- AgAl2CuS2Se2 in No. 1: PET-OMAD-S+D3(BJ) (machine-learned potential) formation energy -0.66 eV/atom
- BaEu3O4 in Pm-3m: PBE (remark: doubtful) ΔH_mix relative to EuO (Fm-3m) and BaO (Fm-3m) 78.44 meV atom⁻¹
- wurtzite InP in P63mc, (10-10) surface, 7.3 Å film: PBE theoretical bandgap 1.16 eV; vs experimental value: InP (P63mc): band gap = 1.42 eV (nanostructure, 300 K, photoluminescence)
- Si5Ge2Sn3 in Cm: RPBE formation energy 0.13 eV/atom
- Sn2Si3GeC4 in P3m1: SevenNet-0 (machine-learned potential) bulk modulus K 103 GPa
- ordered GaTe0.25Se0.5S0.25 in No. 156: PET-OMat-S+D3(BJ) (machine-learned potential) V/N 25.0 Å^3/atom
- ordered GeS0.5Se1.5, neutral selenium vacancy defect (site 1 of 3) in a sheet, cell size N_atoms = 36: r²SCAN (remark: doubtful) E_vac − EF 5.22 eV
- fluorite-type CoSi2(110) slab in No. 225, 5.7 Å thick: PBE DOS within ~0.2 eV of EF 0.484 states/eV per atom
- PtS2Se2Sn in No. 12, 2D form, 1-layer: PBE+D3(BJ) conduction band minimum below the vacuum level 4.73 eV
- CGe5Si5Sn in No. 8: GFN1-xTB (tight binding) ΔH_mix relative to SnSi5Ge6 (Cm) and SnSi5C6 (Cm) 76.74 meV atom⁻¹
- Ge2BiSbTe2Se3 in Cm: r2SCANh (remark: doubtful: it includes the strain energy of another functional's geometry) ΔH_mix relative to Ge2BiSbTe5 (Cm) and Ge2BiSbSe5 (Cm) -1.060 meV atom⁻¹
- GeMoSi(110) slab in No. 107, 9.3 Å thick: LDA DOS within ~0.2 eV of EF 0.596 states/eV per atom
- Ge2SbScTe5 in No. 156, neutral tellurium vacancy defect (next to 3 Ge and 3 Sc), cell size N_atoms = 36: rev-vdW-DF2 mean outward relaxation of the nearest neighbours around the defect -0.193 angstrom, maximum displacement of a host atom from its unrelaxed position 0.555 angstrom
- Al2As6Ga3Sc in No. 157, magnesium-for-aluminum substitution, sublattice concentration 1/6: r²SCAN (remark: doubtful: it includes the strain energy of another functional's geometry) substitution energy 1.02 eV
- GePdPtSi in No. 11: PBEsol cell length a 5.623 angstrom, length of lattice vector b 3.591 angstrom, unit cell dimension c 6.089 angstrom, mass density 10.86 g/cc, avg. NN distance rNN 2.445 angstrom, conventional unit-cell parameter β 90.00 deg
- ordered AlAs0.5Sb0.5 in No. 115: PBEsol direction-averaged hole mass mh (harmonic mean) 0.188 mₑ
- C2N3Nb5 in No. 187, neutral nitrogen vacancy defect (site 2 of 2), cell size N_atoms = 40: PBEsol mean outward relaxation of the nearest neighbours around the defect 0.024 angstrom, maximum displacement of a host atom from its unrelaxed position 0.024 angstrom
- CdSnCl4 in C2/m, sheet, 2 layers: HSE06@PBE theoretical bandgap 3.85 eV
- α-Cl3Ti in No. 148, 2D form, 3 monolayers: LDA E_vac − EF 5.39 eV
- NbScSe2Te2 in No. 31, 2D form, 2 monolayers: optB88-vdW cleaving energy 0.36 J m-2
- HfNiSi in No. 216: PET-OMat-S (machine-learned potential) lowest ω_opt(Γ) (< 0 if imaginary) 241.6 cm^-1
- Bi2O9Si3 in No. 176, lead-for-bismuth substitution, sublattice concentration 1/4: PBEsol cell length a 6.776 angstrom, unit cell dimension c 9.692 angstrom, mean dopant–neighbour distance over the 3 closest atoms 2.260 angstrom, ΔV/V (per-atom volumes) 0.294 %
- AlGa2In3N6 in No. 157: PBE+D3(BJ) (remark: doubtful: it includes the strain energy of another functional's geometry) ΔH_mix relative to InGaN2 (P3m1) and InAlN2 (P3m1) -1.248 meV atom⁻¹
- ordered Sn0.3125Ge0.6875 in No. 25, antimony-for-tin substitution (site 1 of 3), sublattice concentration 1/10: PBE (remark: doubtful: it includes the strain energy of another functional's geometry) substitution energy 0.28 eV